First-principles data

[hybrid DFT (HSE06)] CNb2Si in Imm2: mean atomic volume = 13 Å³/atom
[DFT (r2SCAN)] LaLuO6Y2 in Pm: mean atomic volume = 14 Å³/atom
[optB88-vdW] AgAs2AuO4 in Pm: mean atomic volume = 15 Å³/atom
[hybrid DFT (HSE06)] PrCrO3 in R-3c: mean atomic volume = 11 Å³/atom [experiment: PrCrO3 (Pm-3m): volume = 11.77 Å³/atom (diffraction)]